We ran hybrid DFT (HSE06) on tetragonal Na5CuO2Se (P4/mmm, no. 123) and found that its theoretical minimum direct band gap is 3.20 eV and its theoretical Eg^SOC is 2.85 eV.
We ran hybrid DFT (HSE06) on trigonal Nd2O2S (P-3m1, no. 164) (remark: 4f levels left out) and found that its theoretical minimum direct band gap is 4.49 eV.
When monoclinic Ba2SrPbSe4 (P2/m, no. 10) is calculated with r2SCAN+rVV10, the theoretical minimum direct band gap is 2.62 eV and the theoretical Eg^SOC is 2.19 eV.
When orthorhombic CaLaAgTe2Se (Cmcm, no. 63) is calculated with hybrid DFT (HSE06), the theoretical minimum direct band gap is 1.70 eV, the theoretical Eg^SOC is 1.31 eV and the theoretical direct gap Eg,dir with spin-orbit coupling included is 1.56 eV.
When orthorhombic antiperovskite Sr3SiO is calculated with hybrid DFT (HSE06), the theoretical minimum direct band gap is 0.70 eV and the theoretical Eg^SOC is 0.70 eV. When it is measured, the band gap is 0.84 eV (powder, diffuse reflectance).
When rhombohedral Ca3UO6 (R-3, no. 148) is calculated with hybrid DFT (HSE06), the theoretical minimum direct band gap is 4.16 eV, the theoretical Eg^SOC is 3.80 eV and the theoretical direct gap Eg,dir with spin-orbit coupling included is 3.80 eV.
When triclinic C28H18N6 (P-1, no. 2) is calculated with r2SCAN+rVV10, the theoretical minimum direct band gap is 0.28 eV.
We ran hybrid DFT (HSE06) on Th2S3-type Ti2O3 and found that its theoretical minimum direct band gap is 1.44 eV.